Ga₂Te₂Se (space group Cc) / r2SCAN+D4 / theoretical energy band gap: 1.31 eV [experiment: Ga2Te2Se (defect zincblende, vacancies without long-range order, F-43m): band gap = 1.27 eV (optical transmission and reflectance)]
Al₅InAs₃P₃ (space group P1) / revPBE+D3(BJ) (remark: doubtful: it includes the strain energy of another functional's geometry) / energy of mixing ΔE_mix (reference states: Al₅InP₆ and Al₅InAs₆, both in space group Cm): 1.918 meV/atom